Experimentally, ZrBaO3 (Pm-3m) has a volume of 14.73 Å³/atom (diffraction). Within rigid-ion Morse (force field), cubic ZrBaO3 is found to have an atomic volume of 14.8 A^3/atom.
ordered Cd0.25Hg0.25Zn0.5Se0.5Te0.5 in Pm (superlattice with a 1 + 1 repeat) was studied in PET-OMat-S (machine-learned potential), where its atomic volume equals 29.9 A^3/atom.
CuAu-ordered GaP0.5As0.5 in P-4m2 was studied in PET-OMat-S (machine-learned potential), where its atomic volume equals 22.3 A^3/atom.
Au3Pd3Ir4 in Pmmm (superlattice with a 1 + 1 repeat) was studied in MACE-MPA-0 (machine-learned potential), where its atomic volume equals 15.6 A^3/atom.
PtCoGeSi in P4mm was studied in SCAN, where its atomic volume equals 13.3 A^3/atom.
PdBrCl in R-3m (2 + 2 superlattice) was studied in vdW-DF-cx, where its atomic volume equals 21.7 A^3/atom.
In the lab, AlSb (F-43m) shows a volume of 28.86 Å³/atom (diffraction). wurtzite AlSb in P63mc was studied in MACE-MPA-0 (machine-learned potential), where its atomic volume equals 29.9 A^3/atom.
ordered MgSe0.5S0.5 in P4/nmm (superlattice with a 2 + 2 repeat) was studied in GGA-PBEsol, where its atomic volume equals 18.8 A^3/atom.